Simulation summary

PdPtAu2Cu2In2 (space group C222) was studied in PET-MAD-S 1.6 (machine-learned potential), where its ΔH_f equals -0.27 eV atom⁻¹.
Within SCAN+rVV10, GeBi2Te4 (space group #166) is found to have a cell volume per atom of 31.9 Å^3/atom. Experiment gives it a volume of 29.61 Å³/atom (diffraction).
Within PBEsol, WPd3 (space group I4/mmm) (on the lattice of NbPd3) is found to have an electronic DOS in a window of about ±0.2 eV centered on the Fermi energy of 0.689 states/eV per atom and an average Fermi velocity of 3.749 10⁵ m/s.
Within PET-OMat-S (machine-learned potential), CoLaP (space group #109) (under biaxial strain of -1.6% in the (001) plane) is found to have a strain energy of 4.461 meV/atom and a mean in-plane stress σ_∥ (positive = tensile) of -2.477 GPa.